Crystal, Space group, System, Theory, Calculated minimum direct band gap [eV], measured
2H-CuGaO2, "P6_3/mmc, no. 194", +3% (0001) biaxial strain, mBJ, 2.102, "unstrained CuGaO2 (Pna21): band gap = 1.47 eV (powder, diffuse reflectance absorption edge)"
Ge1 Hf1 O6 Sr2, "Fm-3m, no. 225", -, B3LYP, 6.835, -